Simulation summary

formula, space group, system, method, remark, result, experimental value
3R-MoSSe, -, (0001)-plane biaxial strain: -1%, PBE+D3(BJ), without LO-TO splitting, top zone-centre optical mode 441 cm⁻¹, "MoSSe (Janus 2H-type monolayer, P3m1): highest zone-centre phonon 444 cm⁻¹ (monolayer, 10 K, Raman)"
ordered Mg0.5Zn0.5O, P3m1, +3% [1-100]/[11-20] shear strain, DFT-PBE, -, min. optical phonon freq. at Γ (imag. as negative) 126.8 cm⁻¹, -
TaWS4, P-6m2, (0001)-plane biaxial strain: +1%, DFT (LDA), -, DOS within ~0.2 eV of E_F 0.394 states/eV per atom, -
Ba2ZrPbO6, Fm-3m, "+2% biaxial strain parallel to (111), zero out-of-plane strain", DFT-PBEsol, -, strain energy 11.10 meV/atom; mean in-plane stress (negative in compression) 6.002 GPa, -
PbCdSSe, P3m1, -, DFT-PBE, -, theoretical energy gap 0.59 eV, -
Ni3Sb2PCl, C2, -, rev-vdW-DF2, -, theoretical energy gap 0.00 eV, -
ordered In0.75Ga0.25N, Pm, "+1.5% biaxial strain parallel to (001), zero out-of-plane strain", DFT (LDA), doubtful: the gap is so narrow that the bands may be crossed or inverted, theoretical minimum vertical band gap 0.051 eV, -
InOH, Fddd, -, SevenNet-0+D3(BJ) (machine-learned potential), -, volume per atom 12.0 Å^3/atom, -